crystal	space group	case	method	remark	calculated Eg (direct) [eV]	experimental value
rhombohedral potassium niobate	R3m	+1% biaxial strain in the (10-10) plane, other dimensions held	RS-DDH	-	5.072	-
LiC2HO2	P-1	+1.5% uniaxial strain along [100]	r2SCAN	-	3.735	-
ZnCd4S4Se	R3m	+2.4% biaxial strain in the (0001) plane	HISS+SOC	-	2.362	-
CaMg5Se6	C2/m	at 2 GPa	vdW-DF-C09	-	2.693	-
B2NAs	P-4m2	at 5 GPa	QSGW	-	0.968	-
ordered AlP0.25As0.75	R3m	-	DD-r2SCANH	-	3.173	-
SrKCO3F	P-6m2	-	HSE06	-	6.062	optical gap 6.36 eV (single crystal, UV transmission cut-off wavelength)
ordered Cd0.5Zn0.5Se	Pmc2_1	-	r2SCANh	-	1.956	Cd0.5Zn0.5Se (alloy, F-43m): band gap 2.1 eV (experimental value quoted from Adachi's 2009 compilation)
SrCsH2F	P4/mmm	+3% biaxial strain in the (001) plane	r2SCAN+D3(BJ)	-	3.242	-
scandium copper selenide ScCuSe2	P-42_1m	-	r2SCAN	-	1.037	-
magnesium silicon phosphide	Pna2_1	-	sX-LDA	-	2.224	MgSiP2 (chalcopyrite, I-42d): band gap 2.03 eV
magnesium sulfide	P3m1	-	r2SCANh	-	4.708	-
Cd4MgS2Se3	Imm2	+1.5% biaxial strain in the (001) plane	r2SCAN0	doubtful: the k-mesh, or the interpolation on it, may be too coarse	2.861	-
chalcopyrite ZnSnP2	I-42d	-	PBEsol0	-	2.229	band gap 1.45 eV (chalcopyrite)
AlNaAsH	P6_3mc	-	DD-PBE0	-	3.559	-
Ca2K2PAs	P4mm	-	DD-r2SCANH	-	3.078	-